[DFT-PBEsol] GaSb-I: cell volume per atom = 28.5 Å³ per atom
[DFT (r2SCAN)] cubic CdF₆Hf [Fm3̄m]: cell volume per atom = 18.7 Å³ per atom
[AM05] InCu [P63/mmc], at 20 GPa: cell volume per atom = 15.6 Å³ per atom
[DFT (r2SCAN)] trigonal Hg₂SeTe₃Zn₂ [P3m1], -2.4% (101̄0) biaxial strain: cell volume per atom = 29.8 Å³ per atom
[r²SCAN+SOC] NbTaMo4 [P3m1]: cell volume per atom = 16.3 Å³ per atom
[r²SCAN+SOC] Cu2ZnCl4 [P-42m]: cell volume per atom = 21.5 Å³ per atom
[PET-MAD-S 1.6 (machine-learned potential)] PbMg4SeTe4 [I4/mmm], at 4 GPa: cell volume per atom = 25.1 Å³ per atom
[DFT (LDA)] trigonal SnTe₂ [P3̄m1]: cell volume per atom = 29.3 Å³ per atom
[PET-OMAD-S+D3(BJ) (machine-learned potential)] tetragonal CsKS [P4/nmm]: cell volume per atom = 32.3 Å³ per atom
[r²SCAN+D3(BJ)] orthorhombic AlCl₂GaO₂ [Pmm2]: cell volume per atom = 15.3 Å³ per atom
[DFT (r2SCAN)] tetragonal Ca₈GeP₂Sn [I4/mmm], pressure: 2 GPa: cell volume per atom = 28.3 Å³ per atom
[DFT (r2SCAN)] rhombohedral GeSi₄Sn₃ [R3m], -2% (0001) biaxial strain: cell volume per atom = 24.8 Å³ per atom
[DFT (LDA)] trigonal Cu₂Hg₂MgSr [P3̄m1]: cell volume per atom = 20.3 Å³ per atom
[rVV10] trigonal NbNi₂TiZn₂ [P3̄m1], pressure: 10 GPa: cell volume per atom = 13.2 Å³ per atom
[MACE-MPA-0 (machine-learned potential)] orthorhombic BaGe₄LaNi₂Ru₂ [C222]: cell volume per atom = 19.7 Å³ per atom
[DFT-PBEsol] cubic AgCo₄Ta [F4̄3m]: cell volume per atom = 12.1 Å³ per atom
[Stillinger-Weber (force field)] monoclinic HgSe₂Zn [Cm]: cell volume per atom = 25.3 Å³ per atom
[optB88-vdW] orthorhombic Cl₂O₂S [Fdd2], pressure: 6 GPa: cell volume per atom = 16.5 Å³ per atom
[DFT (LDA)] tetragonal LaNi₂P₂ [I4/mmm]: cell volume per atom = 14.7 Å³ per atom; vs expt.: volume 15.47 Å³/atom (diffraction)
[TPSS] β-cristobalite O₂Si [I4̄2d]: cell volume per atom = 16.0 Å³ per atom; vs expt.: O2Si (P3221): volume 12.58 Å³/atom (298 K, diffraction)
[MACE-MPA-0 (machine-learned potential)] tetragonal BaK₂O₇Ta₂ [I4/mmm], pressure: 4 GPa: cell volume per atom = 14.8 Å³ per atom
[DFT-PBEsol] K4TlF5 [I4]: cell volume per atom = 19.2 Å³ per atom
[PET-OMat-S (machine-learned potential)] tetragonal MoRu₂Zr₃ [P4/mmm]: cell volume per atom = 17.9 Å³ per atom
[DFT (r2SCAN)] tetragonal MoSnTi₂ [P4/mmm]: cell volume per atom = 17.2 Å³ per atom